Calculated properties

| compound | symmetry | case | observed | functional | volume [Å³ per atom] |
|---|---|---|---|---|---|
| Ga7P5Sb2 | R3m | +1.5% biaxial strain in the (10-10) plane | - | DFT (r2SCAN) | 23.0 |
| MgAgGaTe₃ | Cm, monoclinic | - | - | DFT (r2SCAN) | 31.8 |
| Mg3CdZn3O7 | R3m | -1.2% biaxial strain in the (0001) plane | - | MACE-MPA-0 (machine-learned potential) | 12.7 |
| LaPdAs | P6̄m2, hexagonal | - | - | AM05 | 22.0 |
| Ag₅Al₆ | Immm, orthorhombic | at 4.5 GPa | - | DFT (PBEsol) | 16.1 |
| TaMoSi₂ | R3̄m, rhombohedral | - | - | DFT (PBEsol) | 15.9 |
| IrCo₅Ag₂ | Amm2, orthorhombic | +1% uniaxial strain along [001] | - | DFT (r2SCAN) | 13.1 |
| HgCu₃S₃Te | P3m1, trigonal | - | - | DFT (PBEsol) | 20.3 |
| A15 V₃Pd | - | - | volume 14.07 Å³/atom (diffraction) | DFT (PBEsol) | 13.4 |
| BaCrS₂ | P4/nmm, tetragonal | +3% biaxial strain in the (001) plane | - | DFT (PBEsol) | 24.1 |
| Sr₃Li₂Fe₂O₅Se₂ | I4/mmm, tetragonal | - | - | DFT (PBEsol) | 14.8 |
| ScBiO₄ | Cmmm, orthorhombic | at 2 GPa | - | PET-MAD-S 1.6 (machine-learned potential) | 12.7 |
| HfNbSe₄ | P3̄m1, trigonal | - | - | rVV10 | 24.2 |
| rutile SnO2 | P42/mnm | - | volume 11.92 Å³/atom (diffraction) | hybrid DFT (HSE06) | 12.0 |
| LaCoGe3 | I4mm | -1% biaxial strain in the (001) plane | unstrained LaCoGe3 (I4mm): volume 18.67 Å³/atom (diffraction) | DFT (PBEsol) | 17.9 |
| OsRuRh₈ | P2/m, monoclinic | -2% biaxial strain in the (100) plane | - | DFT (r2SCAN) | 13.3 |